Ge2C3 (space group R3m) | GFN1-xTB (tight binding) | V/N: 11 A^3/atom
Pb2TeBrCl (space group C2/m) | HSE06 (remark: doubtful: it includes the strain energy of another functional's geometry) | ΔE_mix vs. R-3m Pb2TeBr2 and R-3m Pb2TeCl2: -0.038 meV/atom
Ba2ScTiO6 (space group Fm-3m), on the lattice of Ba2ScSnO6 | r2SCAN | average DOS within approximately ±0.2 eV of the Fermi level: 0.676 states/eV per atom
CuAlTe2 (space group I-42d) | r2SCAN | length of lattice vector a: 6.042 Å | unit cell dimension c: 12.01 Å | theoretical density: 5.239 g/cm³ | ⟨d_NN⟩: 2.597 Å [experiment: a = 5.976, c = 11.8 Å (chalcopyrite, 298 K), density 5.5 g/cm³ (chalcopyrite)]
TiVWC3 (space group P-6) | PET-OMat-S (machine-learned potential) (remark: without LO-TO splitting) | highest-frequency Γ mode without LO–TO splitting: 659 1/cm
CaSi2 (calcium disilicide) (space group P4332) | HSE06 | V/N: 21 A^3/atom [experiment: CaSi2 (P-3m1): volume 22.25 Å³/atom (diffraction)]
In2Ir3CoZr2 (space group C222), +3% equibiaxial strain in (010) | HSEsol | magnetization M: 0.2 μ_B/atom
ThLaN2I (space group P21/m) | MACE-MPA-0 (machine-learned potential) | bulk modulus B: 30 GPa